DFT results

weberite-type TaLa3O7, -3% axial strain along [010] at fixed cross-section by DFT-PBEsol (remark: without LO-TO splitting) → highest optical phonon frequency at Γ 837 cm^-1
Zn3Hg2MgTe6 (space group No. 156), uniaxially strained by -3.6% along [0001] by DFT-PBEsol (remark: without LO-TO splitting) → highest optical phonon frequency at Γ 280 cm^-1
Li2S (space group No. 62), (100) plane strained biaxially by -1.5%, remaining dimensions unchanged by DFT-r2SCAN (remark: without LO-TO splitting) → highest optical phonon frequency at Γ 490 cm^-1; vs measured: unstrained Li2S (Fm-3m): highest zone-centre phonon 373 cm⁻¹ (powder, Raman spectroscopy)
CdAgCaSi2 (space group No. 119) by DFT-r2SCAN (remark: without LO-TO splitting) → highest optical phonon frequency at Γ 467 cm^-1
Cu2MgGeTe4 (space group No. 121), biaxially strained by +3% in the (001) plane by DFT-PBEsol (remark: without LO-TO splitting) → highest optical phonon frequency at Γ 239 cm^-1
Ti3Se3S2Te (space group No. 1) by r²SCAN+rVV10 (remark: without LO-TO splitting) → highest optical phonon frequency at Γ 346 cm^-1
PtMn (space group Pm-3m) by DFT-PBEsol (remark: not the ground state; without LO-TO splitting) → highest optical phonon frequency at Γ 206 cm^-1
Cd3MgSe2Te2 (space group No. 156), at 8 gigapascals by DFT-r2SCAN (remark: without LO-TO splitting) → highest optical phonon frequency at Γ 328 cm^-1
BiCoS (space group No. 31), (010) plane strained biaxially by +2.25%, remaining dimensions unchanged by DFT-HSE06 (remark: without LO-TO splitting) → highest optical phonon frequency at Γ 321 cm^-1
GaRbH (space group No. 166) by MACE-MPA-0 (machine-learned potential) (remark: doubtful: it relaxed to a cell whose proportions differ from the given one's by over 8%; without LO-TO splitting) → highest optical phonon frequency at Γ 1299 cm^-1
TiCdO3 (space group No. 161) by DFT-PBEsol (remark: without LO-TO splitting) → highest optical phonon frequency at Γ 773 cm^-1; vs measured: TiCdO3 (R-3): highest zone-centre phonon 694 cm⁻¹ (powder, Raman spectroscopy)
Ga2Hg2S3Te (space group No. 156), at 1 gigapascals by r²SCAN+D3(BJ) (remark: without LO-TO splitting) → highest optical phonon frequency at Γ 253 cm^-1
coesite (SiO2), biaxially strained by -0.5% in the (010) plane by DFT-r2SCAN (remark: without LO-TO splitting) → highest optical phonon frequency at Γ 1231 cm^-1; vs measured: unstrained SiO2 (rutile (stishovite), P42/mnm): highest zone-centre phonon 967 cm⁻¹ (Raman scattering)
In3Ga5P2As6 (space group R3m) by PET-OMAD-S (machine-learned potential) (remark: without LO-TO splitting) → highest optical phonon frequency at Γ 348 cm^-1
Zn2Ag2Y (space group No. 139) by PET-OMat-S (machine-learned potential) (remark: without LO-TO splitting) → highest optical phonon frequency at Γ 226 cm^-1
TaScBa2O6 (space group No. 12) by DFT-PBEsol (remark: without LO-TO splitting) → highest optical phonon frequency at Γ 813 cm^-1
Ga2CuAsSe2 (space group No. 119) by DFT-PBEsol (remark: without LO-TO splitting) → highest optical phonon frequency at Γ 264 cm^-1
GaAuSe2 (space group No. 1), fixed AuGaTe2 cell by rVV10 (remark: without LO-TO splitting) → highest optical phonon frequency at Γ 250 cm^-1
PdTe2 (space group P-3m1), -1.5% uniaxial strain along [0001] by DFT (LDA) (remark: without LO-TO splitting) → highest optical phonon frequency at Γ 189 cm^-1
YAlO3 (space group Pnma), -2.4% biaxial strain in the (001) plane by DFT-PBEsol (remark: without LO-TO splitting) → highest optical phonon frequency at Γ 760 cm^-1
ZrMgO3 (space group No. 74) by DFT-PBEsol (remark: without LO-TO splitting) → highest optical phonon frequency at Γ 779 cm^-1
InMn (space group No. 191), +2% axial strain along [11-20] at fixed cross-section by SevenNet-0 (machine-learned potential) (remark: without LO-TO splitting) → highest optical phonon frequency at Γ 235 cm^-1
SnScTe (space group No. 129), at 2 gigapascals by DFT-r2SCAN (remark: without LO-TO splitting) → highest optical phonon frequency at Γ 198 cm^-1
Cu4PdY (space group No. 160) by DFT-PBEsol (remark: without LO-TO splitting) → highest optical phonon frequency at Γ 318 cm^-1